{"compound": "orthorhombic MnAu2", "space_group": "Immm", "system": "lattice parameters set to MnPt2 values", "method": "r2SCAN", "density of electronic states g(E) within roughly 0.2 eV on either side of the Fermi level [states/eV per atom]": 0.326, "average band velocity magnitude at E_F [10⁵ m/s]": 8.151, "electron spin polarization in an energy window around E_F [%]": -21.02, "highest spin magnetic moment among all atomic sites [μ_B]": 4.085, "measured": "unstrained MnAu2 (tetragonal, I4/mmm): ordered moment 3.04 μB (for Mn, 290 K)"}
{"compound": "rhombohedral Na2MgC2O6", "space_group": "R-3m", "method": "PBEsol0", "atomic volume [A^3/atom]": 10.4, "measured": "Na2MgC2O6 (R-3): volume 10.54 Å³/atom (diffraction)"}
{"compound": "tetragonal WRu2Ge", "space_group": "P4/mmm", "method": "r2SCAN", "ab-plane ρ × λ [10⁻¹⁶ Ω m²]": 6.765, "bulk resistivity × MFP, c direction [10⁻¹⁶ Ω m²]": 12.57}
{"compound": "monoclinic YInSc2B2N6", "space_group": "Cm", "method": "HSE06", "atomic volume [A^3/atom]": 11.3}
{"compound": "tetragonal Cs2AuH5", "space_group": "I4mm", "method": "PET-OMat-S (machine-learned potential)", "atomic volume [A^3/atom]": 23.9}
{"compound": "monoclinic CaSe2", "space_group": "C2/m", "method": "SCAN+rVV10", "formation energy from the elements [eV/atom]": -1.36}
{"compound": "tetragonal NaCaP", "space_group": "P4/nmm", "method": "r2SCAN", "atomic volume [A^3/atom]": 22.9}
{"compound": "rhombohedral YGaCO", "space_group": "R-3m", "method": "MACE-MPA-0 (machine-learned potential)", "formation energy from the elements [eV/atom]": -1.38}
{"compound": "hexagonal Ca2SeTe", "space_group": "P-6m2", "method": "HSE06", "lowest optical phonon frequency at Γ (imaginary shown as negative) [cm^-1]": 68.32}
{"compound": "Ag2CdVTe4", "space_group": "I-42m", "system": "-1.5% uniaxial strain along [001]", "method": "PBEsol", "lowest optical phonon frequency at Γ (imaginary shown as negative) [cm^-1]": 29.29}
{"compound": "rhombohedral Ga2AlB2Sb5", "space_group": "R3m", "method": "PET-OMAD-S (machine-learned potential)", "remark": "without LO-TO splitting", "ω_max(Γ) [cm^-1]": 566}
{"compound": "AlRhF6", "space_group": "R-3", "method": "r2SCAN+SOC", "formation energy from the elements [eV/atom]": -2.80}